PET-OMAD-S+D3(BJ) (machine-learned potential) predicts that beta-aluminum titanate (Cmcm) (uniaxial [001] strain of +1%) has a mean atomic volume of 10.1 Å³/atom.
rVV10 gives As2OSe2 (C2/m) a mean atomic volume of 22.4 Å³/atom.
LDA gives zinc-blende aluminum arsenide a mean atomic volume of 22.6 Å³/atom. Measurements on it find a volume of 22.67 Å³/atom (diffraction).
LDA gives bismuth oxide (Bi2O3) (Fdd2) a mean atomic volume of 23.1 Å³/atom. Measurements on Bi2O3 (P-421c) find a volume of 16.91 Å³/atom (diffraction).
HSE06 predicts that Li2Pd3O4 (Immm) has a mean atomic volume of 11.1 Å³/atom.
r2SCAN gives Ca2CuBi (Immm) a mean atomic volume of 26.5 Å³/atom.
GFN1-xTB (tight binding) gives GeSi8C (R3m) ((10-10) plane strained biaxially by +0.5%) a mean atomic volume of 20.0 Å³/atom.
PET-OMAD-S (machine-learned potential) gives YSc4InN6 (P3m1) a mean atomic volume of 11.9 Å³/atom.